DFT (PBEsol) predicts that PtRu<sub>2</sub> in R32 has an electronic DOS in a window of about ±0.4 eV centered on the Fermi energy of 1.111 states/eV per atom.
DFT (PBE) gives Pt<sub>3</sub>Fe<sub>3</sub>Sb<sub>2</sub>As in P-6 a volume of 16.4 Å^3/atom.
DFT (PBEsol) predicts that CoAl (cobalt monoaluminide) in C2/m has an electronic DOS in a window of about ±0.4 eV centered on the Fermi energy of 0.771 states/eV per atom, a spin polarisation of the electronic states near the Fermi level of -19.12 % and a max. atomic spin moment m<sub>s</sub> of 0.480 μB.
r2SCAN+D4 predicts that a free-standing 2D crystal of In<sub>6</sub>TeSe<sub>3</sub>S<sub>2</sub> (remark: doubtful) has an electron affinity (EA) of 4.42 eV.
PBE+D3(BJ) predicts that a free-standing 2D crystal of 1T-hafnium(IV) selenide (3 layers) has an ionization potential of 5.44 eV.
DFT (PBEsol) predicts that a (110)-oriented KCsSiF<sub>6</sub> surface in F-43m (9.1 Å film) has a surface energy per unit area of 0.14 J/m².
WC predicts that a (110)-oriented rock-salt cadmium monoxide surface (5.0 Å film) (remark: doubtful: it includes the strain energy of another functional's geometry) has a surface energy per unit area of 1.42 J/m². In the lab, CdO (Fm-3m) shows a mean surface energy of 0.5 J/m² (rough surface enthalpy from heat of dissolution of powder, heat of solution calorimetry).
DFT (PBEsol) predicts that N substituting for C (next to 1 Si and 3 Ti) in TiSiC2 in P63mc (1 in 16) (remark: doubtful: it includes the strain energy of another functional's geometry) has a ΔE<sub>sub</sub> of -2.64 eV.
PET-OMAD-S (machine-learned potential) predicts that InPbTe2 in R-3m has a G<sub>Hill</sub> of 17.89 GPa, an E<sub>Hill</sub> of 47.23 GPa, a C<sub>11</sub> of 62.44 GPa, a C<sub>12</sub> of 29.28 GPa, a C<sub>13</sub> of 37.11 GPa and a C<sub>33</sub> of 62.62 GPa.
MACE-MPA-0 (machine-learned potential) predicts that Zn<sub>4</sub>AgNi<sub>3</sub> in Cmmm has a volume of 13.1 Å^3/atom.
revPBE gives TlLi<sub>3</sub>Te<sub>2</sub>Se in P4/mmm (remark: doubtful: the cell and its end members may not have kept one structure) a ΔE<sub>mix</sub> vs. Pm-3m Li<sub>3</sub>TlTe<sub>3</sub> and Pm-3m Li<sub>3</sub>TlSe<sub>3</sub> of 16.81 meV/atom.
DFT (PBE) predicts that CuIn<sub>2</sub> in Fm-3m (remark: doubtful) has an electronic DOS in a window of about ±0.4 eV centered on the Fermi energy of 0.318 states/eV per atom.
DFT-LDA predicts that the (010) surface of Ti2SiGe in C2/m (3.7 Å film) (remark: doubtful: it includes the strain energy of another functional's geometry) has a surface energy per unit area of 2.09 J/m².
DFT (PBE) predicts that Ge substituting for Si (site 1 of 2) in HfNbSi2O8 in I-4m2 (1 in 6) has a unit-cell edge length a of 6.642 Å, a cell length c of 6.011 Å, an average distance from the impurity site to the 4 nearest atoms of 1.745 Å and a volumetric strain based on volume per atom of 1.330 %.
DFT (PBE) gives a neutral Ni vacancy (next to 2 Co, 8 Fe and 2 Ni) in Fe4CoNi3 in Cmmm (32-atom cell) an electronic DOS in a window of about ±0.4 eV centered on the Fermi energy of 0.946 states/eV per atom, a spin polarisation of the electronic states near the Fermi level of -45.23 %, a total spin moment per cell of 55.31 μB and a max. atomic spin moment m<sub>s</sub> of 2.703 μB.
WC predicts that a (100) film of AgCuIn4 (about 10 Å thick, with Sn for the outermost In) has an electronic DOS in a window of about ±0.2 eV centered on the Fermi energy of 0.483 states/eV per atom.
r2SCAN meta-GGA predicts that a (010)-oriented NiCoHfSi<sub>2</sub> surface in C2/m (7.4 Å film) has an electronic DOS in a window of about ±0.2 eV centered on the Fermi energy of 0.835 states/eV per atom.
AM05 gives a (111)-oriented alpha-elemental iron surface (5.6 Å film) an electronic DOS in a window of about ±0.2 eV centered on the Fermi energy of 1.469 states/eV per atom, a spin polarisation of the electronic states near the Fermi level of -15.19 % and a max. atomic spin moment m<sub>s</sub> of 2.977 μB.
DFT-LDA gives B2CTe in R3m an electronic DOS in a window of about ±0.4 eV centered on the Fermi energy of 0.202 states/eV per atom.
LAK gives ordered MoAs<sub>0.5</sub>P<sub>1.5</sub> in Cm an electronic DOS in a window of about ±0.4 eV centered on the Fermi energy of 0.279 states/eV per atom.
PET-OMat-S (machine-learned potential) gives Si<sub>Ge</sub> in MgGeN<sub>2</sub> (magnesium germanium nitride) in P3m1 (1 in 9) a ΔE<sub>sub</sub> of -1.84 eV.
rev-vdW-DF2 predicts that SnSb2Te4 in R-3m has an enthalpy of formation of -0.18 eV per atom. Experimentally, it has a formation enthalpy of -143.6 kJ/mol (powder, 298 K, EMF of concentration cells).
DFT (PBEsol) predicts that a (101)-oriented GaHf<sub>2</sub> surface in I4/mcm (4.2 Å film) (remark: doubtful: it includes the strain energy of another functional's geometry) has a surface energy per unit area of 1.98 J/m².
r2SCAN meta-GGA predicts that a neutral Ir vacancy in WIrO4 in I41md (24-atom cell, from the pure elements) has a ΔE<sub>f</sub> of -1.87 eV.
PET-OMat-S (machine-learned potential) predicts that the (10-11) surface of NaIn2 in P6/mmm (8.3 Å film) has a surface energy per unit area of 0.29 J/m².
DFT (PBEsol) predicts that neutral V<sub>O</sub> (site 5 of 5) in WHfO<sub>5</sub> in Pm (28-atom cell) has a displacement d<sub>max</sub> of the most displaced host atom of 0.540 Å.
r2SCAN meta-GGA predicts that a (10-10)-oriented hexagonal nickel monoselenide surface in P6<sub>3</sub>/mmc (12.6 Å film) has a surface energy per unit area of 0.53 J/m².
HSE06@PBE gives As<sub>Zn</sub> in ZnMg<sub>2</sub>SSe<sub>2</sub> in I-4m2 (20% As) a calculated max. energy gap near E<sub>F</sub> of 1.298 eV, a calculated energy separation between the highest filled and lowest empty states of 0.952 eV, a total spin moment per cell of 1 μB and a max. atomic spin moment m<sub>s</sub> of 0.221 μB.
DFT (PBEsol) gives the (11-20) surface of wurtzite CdS in P63mc (8.3 Å film) a surface energy per unit area of 0.39 J/m².
DFT (PBE) predicts that neutral V<sub>In</sub> (next to 3 As and 1 P) in In<sub>3</sub>P<sub>2</sub>As in P3m1 (24-atom cell) has a calculated energy separation between the highest filled and lowest empty states of 0.000 eV.
DFT-LDA gives neutral V<sub>Sb</sub> (site 2 of 2) in ordered Al<sub>0.5</sub>Ga<sub>0.5</sub>As<sub>0.5</sub>Sb<sub>0.5</sub> in Pm (32-atom cell) an average nearest-neighbor outward relaxation at the defect site of -0.302 Å and a displacement d<sub>max</sub> of the most displaced host atom of 0.941 Å.
HSE06 hybrid DFT gives a sheet of Pb3SnI8 an electron affinity (EA) of 3.56 eV.